DFT results

MgGa2GeN4 (Pm, #6) was studied in r²SCAN, where its average volume per atom equals 11.6 A^3/atom.

Within SevenNet-l3i5 (machine-learned potential), Heusler TiFe2Sn is found to have an average volume per atom of 13.8 A^3/atom. In experiments on it, the volume is 13.96 Å³/atom (diffraction).

CoNiAl2 (Pmc2_1, #26) was studied in PET-OMat-S (machine-learned potential), where its average volume per atom equals 12.2 A^3/atom.

Within rVV10, SnS2 (R-3m, #166) is found to have an average volume per atom of 24.0 A^3/atom.

Al2In2N2PAs (Pmm2) (+1% biaxial strain in the (100) plane) was studied in HSE, where its average volume per atom equals 17.9 A^3/atom.

Zn6TeS4Se (Cm, #8) was studied in GGA-PBEsol, where its average volume per atom equals 21.0 A^3/atom.

Mo5RuPtAl (Pmm2, #25) was studied in HISS, where its average volume per atom equals 14.8 A^3/atom.

Within revTPSS, Ca2AuBi (Fm-3m, #225) (-0.75% biaxial strain in the (001) plane) is found to have an average volume per atom of 26.5 A^3/atom.